{"compound": "triclinic C₇H₁₀N₂O₂", "space_group": "P-1", "method": "r2SCAN+rVV10", "bulk modulus K [GPa]": 14}
{"compound": "tetragonal La₂MgPd₂ intermetallic", "space_group": "P4/mbm", "method": "DFT-r2SCAN", "mean Bader effective charge Q_B of La [e]": 1.33, "mean Bader effective charge Q_B of Mg [e]": 0.75, "mean Bader effective charge Q_B of Pd [e]": -1.71}
{"compound": "mertieite (Pd₈Sb₃)", "method": "DFT-r2SCAN", "real part ε_1 of the complex permittivity for 633 nm light": -5.8, "imaginary part of the dielectric function at 633 nm": 18}
{"compound": "orthorhombic Ca₂LaPt intermetallic", "space_group": "Cmcm", "method": "DFT-r2SCAN", "Ca 3d projected DOS at the Fermi level (states/eV per Ca atom)": 0.52, "La 5d projected DOS at the Fermi level (states/eV per La atom)": 1.61, "La 4f projected DOS at the Fermi level (states/eV per La atom)": 0.10, "Pt 5d projected DOS at the Fermi level (states/eV per Pt atom)": 0.12}
{"compound": "orthorhombic TaNb₁₂Pt₃ intermetallic", "space_group": "Pmmm", "method": "DFT-r2SCAN", "heat of formation [eV atom⁻¹]": -0.4}
{"compound": "trigonal Ba₃MgGe₂O₈", "space_group": "P-3", "method": "DFT-r2SCAN", "C15 [GPa]": 3.5}
{"compound": "Cs2ScU3O12", "space_group": "R-3m", "method": "DFT-r2SCAN", "mean Bader effective charge Q_B of Cs [e]": 0.92, "mean Bader effective charge Q_B of Sc [e]": 2.16, "mean Bader effective charge Q_B of U [e]": 3.03, "mean Bader effective charge Q_B of O [e]": -1.09}
{"compound": "tetragonal ScNi₉Sn₂ intermetallic", "space_group": "P4/mmm", "method": "DFT-r2SCAN", "Sc 3d projected DOS at the Fermi level (states/eV per Sc atom)": 0.13, "Ni 3d projected DOS at the Fermi level (states/eV per Ni atom)": 0.68, "Sn 5s projected DOS at the Fermi level (states/eV per Sn atom)": 0.034, "Sn 5p projected DOS at the Fermi level (states/eV per Sn atom)": 0.18}
{"compound": "WMo2Mn5B2", "space_group": "P4/mbm", "method": "DFT-r2SCAN", "mean Bader effective charge Q_B of W [e]": -0.10, "mean Bader effective charge Q_B of Mo [e]": 0.49, "mean Bader effective charge Q_B of Mn [e]": 0.22, "mean Bader effective charge Q_B of B [e]": -0.99}
{"compound": "orthorhombic SmCoGa₂ intermetallic", "space_group": "Cmmm", "method": "DFT-r2SCAN", "V/N [Å^3/atom]": 19}
{"compound": "cubic CaAg₂In intermetallic", "space_group": "Fm-3m", "method": "DFT-r2SCAN", "mean imaginary part of the interband dielectric function from 800 to 2500 nm": 24}
{"compound": "hexagonal Sr₄OCl₆", "space_group": "P6₃mc", "method": "r2SCAN+rVV10", "ΔE(VB1–VB2) [eV]": 0.00}
{"compound": "orthorhombic YbPdGa₂ intermetallic", "space_group": "Cmcm", "method": "DFT-r2SCAN", "number of 5d electrons per ytterbium atom in filled states": 1.9, "centroid of the occupied Yb 5d PDOS (E_F = 0) [eV]": -3.61, "number of 4f electrons per ytterbium atom in filled states": 13.7, "centroid of the occupied Yb 4f PDOS (E_F = 0) [eV]": -0.31, "number of 4d electrons per palladium atom in filled states": 9.2, "centroid of the occupied Pd 4d PDOS (E_F = 0) [eV]": -3.54}
{"compound": "orthorhombic rubidium zinc iodide RbZnI₃", "space_group": "Cmc2₁", "method": "r2SCAN+rVV10 shifted to the HSE06 gap", "long-wavelength index of refraction": 1.94, "ε_inf": 3.76, "real refractive index (589 nm)": 2.00, "optical birefringence (λ → ∞)": 0.070, "birefringence at 589 nm": 0.084, "Abbe coefficient": 20}
{"compound": "monoclinic yttrium cadmium chloride Y₂CdCl₈", "space_group": "C2/m", "method": "r2SCAN+rVV10", "V/N [Å^3/atom]": 25}
{"compound": "monoclinic chromium boride Cr₂B", "space_group": "C2/m", "method": "DFT-r2SCAN", "remark": "metallic, and in good metals electrons carry most of the heat", "K/G": 1.67, "P-wave velocity V_P [km s⁻¹]": 8.90, "speed of sound (transverse waves) [km s⁻¹]": 5.14, "average acoustic velocity [km s⁻¹]": 5.70, "characteristic Debye temperature Θ [K]": 806, "κ_min [W m⁻¹ K⁻¹]": 2.4, "lab value": "Cr2B (Cr2B intermetallic, Fddd): Debye temperature 804 K (calorimetric, heat capacity)"}